Computed values

MgVPd4 intermetallic (space group P4/mmm, #123) by r2SCAN meta-GGA -> calculated bandgap 0.00 eV
MgZnW2N4 (magnesium zinc tungsten nitride) (space group P-3m1, #164) by HSE06 hybrid DFT -> calculated bandgap 1.39 eV
Na2AgUSe4 (sodium silver uranium selenide) (space group P2/m, #10) by HSE06 hybrid DFT -> calculated bandgap 0.40 eV
Ba3As2O6 (space group P-1, #2) by r2SCAN meta-GGA -> calculated bandgap 3.82 eV
Ba2PdBr6 (barium palladium bromide) (space group P21/c, #14) by HSE06 hybrid DFT -> calculated bandgap 2.31 eV
SnRuS (space group P21/c) by HSE06 hybrid DFT -> calculated bandgap 0.00 eV
CaEuP2O7 (space group P-1, #2) by r2SCAN meta-GGA -> calculated bandgap 1.07 eV
ordered LaI0.5Br2.5 (space group Pm, #6) by HSE06 hybrid DFT -> calculated bandgap 4.17 eV
C18H28F6O6Zn (space group P-1, #2) by HSE06 hybrid DFT -> calculated bandgap 4.37 eV
CuVCl4 (copper vanadium chloride) (space group P2/m, #10) by HSE06 hybrid DFT -> calculated bandgap 0.22 eV
Cs3PrTm2Se6 (cesium praseodymium thulium selenide) (space group C2/m, #12) by HSE06 hybrid DFT (remark: 4f levels left out) -> calculated bandgap 2.57 eV
Zn3Ta2O8 (zinc tantalum oxide) (space group C2/c, #15) by GW (G₀W₀@r2SCAN) -> calculated bandgap 5.82 eV [experiment: band gap = 4.5 eV (powder, UV-Vis diffuse reflectance)]
Ba2SiP2 (space group P21/c) by HSE06 hybrid DFT -> calculated bandgap 0.80 eV
Na2NdPmTe4 (space group P2/m) by HSE06 hybrid DFT (remark: 4f levels left out) -> calculated bandgap 1.71 eV
Tl2InGaI4 (space group P2/m) by HSE06 hybrid DFT -> calculated bandgap 1.78 eV
CeNpS4 (space group P4/mmm) by HSE06 hybrid DFT -> calculated bandgap 1.64 eV